First-principles data

We ran PBE+D3 on ordered CdSe0.5Te0.5 [P3m1, trigonal] (remark: without LO-TO splitting) and found that its highest zone-center phonon frequency is 176 cm⁻¹.
We ran PBEsol on ruthenium nickel silicide (RuNiSi2) [P21, monoclinic] ((001) biaxial strain, ε = -2%) and found that its energy relative to the unstrained cell is 12.17 meV/atom and its mean in-plane stress, positive in tension is -8.294 GPa.
When magnesium copper oxide (MgCu2O3) [P3m1, trigonal] is calculated with PBEsol, the density is 4.849 g/cm³, the mean distance to the nearest neighbour is 1.934 Å, the lattice constant a is 3.185 Å, the lattice constant c is 15.54 Å and the mean distance from the Cu site to its 4 nearest neighbours is 1.947 Å.
We ran MS2 on Hf2TaSe6 [P-3m1] and found that its density of states within about 0.2 eV of the Fermi level is 0.283 states/eV per atom.
We ran PBE on Cd5SSe2Te2 [R3m, rhombohedral] (-1% [0001] uniaxial strain) (remark: doubtful: the gap is so narrow that the bands may be crossed or inverted) and found that its theoretical band gap is 0.11 eV.
When the Au-Ag-Sn compound AuAg3Sn4 [P2/m, monoclinic] is calculated with vdW-DF2, the formation energy is 0.07 eV per atom.
We ran PBEsol on AgCuMn2Sb2 [P-4m2] (-0.75% biaxial strain in the (001) plane) and found that its volume is 17.4 Å³ per atom.
We ran PBE on ordered InP0.5As0.5 [Cm, monoclinic] and found that its formation energy is -0.24 eV per atom.
We ran SCAN on VW2Ge3Si3 [Cm, monoclinic] (-4.5% (001) biaxial strain, out-of-plane dimension fixed) and found that its density of states within about 0.2 eV of the Fermi level is 0.285 states/eV per atom.
We ran optB88-vdW on Ge9Si2C5 [Pm, monoclinic] and found that its formation energy is 0.62 eV per atom.
When CdZn2S3 [P3m1] is calculated with RPBE, the theoretical smallest direct gap is 1.624 eV.
When AgLaNCl [R3m, rhombohedral] is calculated with PBEsol, the theoretical smallest direct gap is 2.253 eV.
We ran CHGNet 0.3.0 (machine-learned potential) on Mg3SeTe2 [Imm2, orthorhombic] ((010) biaxial strain, ε = +0.75%) (remark: without LO-TO splitting) and found that its highest zone-center phonon frequency is 238 cm⁻¹.
When Zn3S2Se [Cm, monoclinic] is calculated with PBE, the mean electron effective mass is 0.14 electron masses.
When w-boron nitride [P63mc, hexagonal] (+3% [11-20] uniaxial strain) is calculated with non-SCC DFTB (tight binding), the theoretical smallest direct gap is 8.104 eV. In the lab, BN (hexagonal (h-BN), P63/mmc) shows a smallest direct gap of 6.45 eV (film, doped, 300 K, photocurrent excitation spectroscopy).
When a two-dimensional structure of Mo2Se2TeS is calculated with LDA (VWN), the theoretical band gap is 0.00 eV.
When cubic lead titanate [Pm-3m, cubic] (optimization started from an orthorhombic Pmmm cell) is calculated with PBEsol, the volume is 12.1 Å³ per atom. Experiment gives PbTiO3 (P4mm) a volume of 12.63 Å³/atom (diffraction).
When ordered PbGe0.5Sn0.5 [P-4m2, tetragonal] is calculated with PBEsol, the formation energy is 0.25 eV per atom.
When yttrium scandium indium nitride (Y3Sc2InN6) [P3m1, trigonal] is calculated with PET-OMat-S (machine-learned potential), the volume is 13.4 Å³ per atom.
We ran MACE-MPA-0 (machine-learned potential) on Ge2BiSbTe5 [Cm] and found that its lowest optical phonon at the zone centre (negative if imaginary) is -79.84 cm⁻¹.
We ran AM05 on yttrium scandium aluminum nitride (YSc2Al2N5) [Imm2, orthorhombic] and found that its mean electron effective mass is 0.28 electron masses.
When NaBaTiBiO6 [F-43m] (+2% uniaxial strain along [001], other dimensions held) is calculated with PBE, the mean distance to the nearest neighbour is 2.183 Å, the shortest distance from O to its first shell of neighbours is 1.974 Å and the longest distance from O to its first shell of neighbours is 2.143 Å.
When AlNbO4 (aluminum niobate) [P-4m2, tetragonal] (under 6 GPa pressure) is calculated with PBE, the volume is 9.8 Å³ per atom.
We ran PBEsol on orthorhombic barium titanate ((010) biaxial strain, ε = -1%) (remark: without LO-TO splitting) and found that its highest zone-center phonon frequency is 511 cm⁻¹. When unstrained BaTiO3 (Amm2) is measured, the highest zone-centre phonon is 532 cm⁻¹ (Raman scattering).